Simulation summary

[r2SCAN] intermetallic NiPt [Pmma, orthorhombic], 3 GPa: net spin moment = 0.66 Bohr magnetons per atom; vs expt.: Ni0.5Pt0.5 (alloy, Fm-3m) at ambient pressure: saturation moment per atom = 0.22 μB (average moment per atom)
[r2SCAN] intermetallic MgPd5Al4 [P4/mmm, tetragonal], under biaxial strain of -1% in the (100) plane (remark: doubtful): strain energy Es = 1.291 meV atom⁻¹
[PBEsol+DMFT] thallium lithium manganese hydride Tl2LiMnH6 [P-3m1, trigonal], 4 GPa: long-time d-shell moment in the paramagnet (maximum over sites) = 2.012 μB, maximum equal-time d-shell moment = 2.433 μB
[PBEsol] mercury zinc antimonide Hg2ZnSb2 [P3m1, trigonal], under biaxial strain of +1% in the (0001) plane: density of states within about 0.2 eV of the Fermi energy = 0.391 states/eV per atom, strain energy Es = 1.214 meV atom⁻¹, mean in-plane stress σ∥ (positive = tensile) = 0.791 GPa
[WC] Cu2Ge2PBi3 [C2, monoclinic]: density of states within about 0.2 eV of the Fermi energy = 0.248 states/eV per atom
[PBEsol] intermetallic TaMo6 [R-3m, rhombohedral]: heat of formation = -0.07 eV per atom
[Stillinger-Weber (force field)] Zn3STe2 [P3m1], +1% uniaxial strain along [1-100]: atomic volume = 25.6 Å^3/atom
[HSE06] cesium thallium aluminum chloride Cs2TlAlCl6 [Fm-3m, cubic]: calculated energy band gap = 4.83 eV
[SevenNet-l3i5 (machine-learned potential)] rubidium potassium chromium iodide Rb2KCrI6 [P-3m1, trigonal]: heat of formation = -1.18 eV per atom
[TM] YCuSi [P4/nmm], at 3 GPa: density of states within about 0.2 eV of the Fermi energy = 0.383 states/eV per atom
[HSE06] In2B2PSb3 [P-4m2] (remark: doubtful): calculated energy band gap = 0.28 eV
[HSE06] HfVS3Te [P3m1, trigonal], under biaxial strain of -3% in the (0001) plane: calculated energy band gap = 0.00 eV